Q: What does DFT-LDA give for corundum vanadium(III) oxide (R-3c)?
A: The average volume per atom is 9.1 Å³ per atom.
Measurements on it find a volume of 9.91 Å³/atom (diffraction).

Q: What does GLLB-SC give for GaAlP2 (R3m) (+3% uniaxial strain along [1-100])?
A: The hole eff. mass (directional harmonic avg.) is 0.300 m₀.

Task: estimate the TPSS result for LiScCoH<sub>5</sub> (P4/nmm).
Answer: calculated minimum direct band gap 0.250 eV

Task: estimate the DFT (PBE) result for iron(II) selenide (P6<sub>3</sub>/mmc).
Answer: density of states within about 0.2 eV of the Fermi energy 1.106 states/eV per atom, average Fermi velocity 2.981 10⁵ m/s, spin polarisation in the vicinity of the Fermi level -42.98 % and largest on-site spin moment 2.287 μB

Task: estimate the r2SCAN meta-GGA result for TaVNbCN<sub>2</sub> (Amm2) (biaxially strained by +3% in the (010) plane).
Answer: longest Ta bond length in the first coordination shell 2.204 Å and strain along the (010) plane normal -1.865 %

Q: What does PW91 give for CoVTe4 (Cmmm)?
A: The E<sub>f</sub> is 0.01 eV atom⁻¹.

Task: estimate the DFT (PBEsol) result for HgZn<sub>4</sub>S<sub>5</sub> (I-4m2) (remark: doubtful: it includes the strain energy of another functional's geometry).
Answer: E<sub>f</sub> -0.70 eV atom⁻¹

Task: estimate the r2SCAN meta-GGA result for a sheet of WMoTe4 (remark: doubtful: it includes the strain energy of another functional's geometry).
Answer: E<sub>f</sub> -0.18 eV atom⁻¹

Q: What does DFT-LDA give for Cu2Cl3 (R-3c)?
A: The volumetric mass density is 4.573 g cm⁻³, the average nearest-neighbor distance is 2.365 Å, the unit cell dimension a is 5.984 Å, the lattice constant c is 16.40 Å and the avg. NN distance at the Cu site (6 neighbors) is 2.408 Å.

Task: estimate the DFT (PBE) result for Sc2AlInN4 (Imma).
Answer: calculated minimum direct band gap 1.051 eV

Q: What does DFT (PBE) give for Ga<sub>2</sub>TeSe (Fmmm)?
A: The average volume per atom is 26.6 Å³ per atom.

Task: estimate the rev-vdW-DF2 result for SrPbBr<sub>4</sub> (P4/nmm).
Answer: average volume per atom 31.8 Å³ per atom